* perovskite gadolinium scandate: GGA-PBEsol lattice parameter along the a axis 5.726 Å, unit-cell parameter b 7.909 Å, lattice parameter c 5.453 Å, crystal density 6.730 g/cm3, ⟨d<sub>NN</sub>⟩ 2.119 Å, smallest first-neighbour distance of gadolinium 2.249 Å; vs experimental value: a = 5.745, b = 7.929, c = 5.481 Å (diffraction, on the paper's own axes), density 6.638 g/cm³ (perovskite, from unit-cell volume)
* ordered AlP<sub>0.75</sub>As<sub>0.25</sub> [Pm]: GGA-PBEsol longitudinal sound velocity v<sub>l</sub> (polycrystalline) 7.167 km s⁻¹, transverse elastic wave velocity in the polycrystal 3.952 km s⁻¹, Θ<sub>D</sub> (elastic) 474.9 K
* rock-salt NaBr [Fm-3m], -1.2% biaxial strain in the (001) plane: PBE+D3(BJ) electron band mass 0.31 m0
* ordered In<sub>0.5</sub>Ga<sub>0.5</sub>Se [P3m1]: PBE+D2 theoretical minimum vertical band gap 0.447 eV
* WNiP<sub>2</sub> [P-3m1]: GGA-PBEsol theoretical band gap 0.00 eV
* Sr<sub>2</sub>TiN<sub>2</sub>Br<sub>2</sub> [I4/mmm], at 5 GPa: GW (G0W0@PBE) theoretical minimum vertical band gap 1.202 eV
* Lu<sub>2</sub>Eu<sub>2</sub>Ni<sub>2</sub>C<sub>5</sub> [Pmm2]: PBE+U lattice parameter along the a axis 3.573 Å, unit-cell parameter b 12.61 Å, lattice parameter c 3.707 Å
* Cr2Ni3O8 [Cmce]: PBE+U E<sub>f</sub> -1.49 eV per atom
* ordered Ga<sub>0.75</sub>Al<sub>0.25</sub>P [Amm2], at 1.5 GPa: PET-MAD-S 1.6+D3(BJ) (machine-learned potential) volume per atom 19.7 A^3/atom
* CdMnTe<sub>2</sub> [Cm], +1.5% biaxial strain in the (001) plane: GGA-PBEsol net magnetization 0.00 μB per atom
* In4AlN3Sb2 [Cm]: GGA-PBEsol E<sub>f</sub> -0.09 eV per atom
* boron nitride (BN), nanosheet, -1.5% biaxial strain in its plane: HSE06@PBE theoretical band gap 5.59 eV
* Cu<sub>2</sub>In [P6<sub>3</sub>/mmc], on the lattice of Au2In: GGA-PBEsol electronic density of states near the Fermi level (within about 0.2 eV) 0.287 states/eV per atom
* Ge2In2STe4 [Cm], at 4 GPa: r2SCAN+rVV10 electronic density of states near the Fermi level (within about 0.2 eV) 0.262 states/eV per atom
* ordered Sn<sub>0.2</sub>Ge<sub>0.1</sub>Si<sub>0.7</sub> [R3m]: r²SCAN (remark: doubtful: the gap is so narrow that the bands may be crossed or inverted) theoretical band gap 0.02 eV
* ordered Sn<sub>0.5</sub>Si<sub>0.5</sub>TeF [Pmn2<sub>1</sub>]: GLLB-SC harmonic mean of the directional hole effective masses 0.812 m0
* Fe<sub>2</sub>Pt<sub>3</sub>Ni<sub>3</sub> [Pmmm]: GGA-PBEsol net magnetization 1.18 μB per atom
* Ta<sub>2</sub>NbWC<sub>4</sub> [P-6m2], -3% biaxial strain in the (0001) plane: r²SCAN volume per atom 10.7 A^3/atom
* 2H-tungsten ditelluride [P6<sub>3</sub>/mmc]: GGA-PBEsol theoretical band gap 0.80 eV; vs experimental value: WTe2 (1T', 6-layer polytype): band gap 0.06 eV (quantum spin Hall monolayer on bilayer graphene/6H-SiC, scanning tunneling spectroscopy)
* zinc-blende GaAs [F-43m], +1% uniaxial strain along [111]: GW (G0W0@PBE) theoretical minimum vertical band gap 0.900 eV; vs experimental value: unstrained GaAs (F-43m): band gap 1.42 eV (296 K, photoluminescence peak)
* Fe<sub>2</sub>Co<sub>2</sub>PtNi [Amm2], +2% biaxial strain in the (001) plane: vdW-DF electronic density of states near the Fermi level (within about 0.4 eV) 0.945 states/eV per atom, spin polarization near the Fermi level -61.27 %, maximum atom-resolved spin moment 2.817 μ_B
* anatase titanium dioxide [I4<sub>1</sub>/amd]: GFN1-xTB (tight binding) (remark: doubtful) harmonic mean of the directional hole effective masses 1.204 m0; vs experimental value: hole mass 0.8 m_e (anatase, 298 K)
* Sr<sub>2</sub>ZnS<sub>3</sub> [Pnma], +1.2% biaxial strain in the (001) plane: HSE06@PBE theoretical minimum vertical band gap 3.417 eV
* InCuO [Cmme]: GGA-PBE (remark: doubtful: it relaxed to a cell whose proportions differ from the given one's by over 8%; without LO-TO splitting) top zone-centre optical mode 603 cm⁻¹